Computed values

PBE run on BaZrAl4Ge4 in P2/m, -1.5% biaxial strain in the (001) plane finished: density of states within about 0.2 eV of the Fermi energy = 0.398 states/eV per atom, mean in-plane stress σ_∥ (positive = tensile) = -1.307 GPa
PBE run on tetragonal Ni2YB2C in I4/mmm finished: density of states within about 0.2 eV of the Fermi energy = 0.478 states/eV per atom
r2SCAN run on rock-salt InP in Fm-3m finished: density of states within about 0.2 eV of the Fermi energy = 0.499 states/eV per atom, mean magnitude of the group velocity on the Fermi surface = 6.965 10⁵ m/s, arithmetic mean of the Voigt and Reuss shear moduli = 42.68 GPa, Hill Young's modulus E_H = 109.7 GPa, elastic tensor component C11 = 163.1 GPa, elastic tensor component C12 = 46.40 GPa [lab value: InP (F-43m): shear modulus = 34.3 GPa (isotropic average of measured elastic constants), Young's modulus = 89 GPa]
LDA run on cubic Nb in Im-3m finished: density of states within about 0.2 eV of the Fermi energy = 1.534 states/eV per atom, mean magnitude of the group velocity on the Fermi surface = 5.538 10⁵ m/s
r2SCAN+rVV10 run on SrCaRu2O6 in Imm2 finished: density of states within about 0.2 eV of the Fermi energy = 0.285 states/eV per atom, spin polarization near the Fermi level = -99.87 %, largest local magnetic moment (spin contribution) = 1.459 μ_B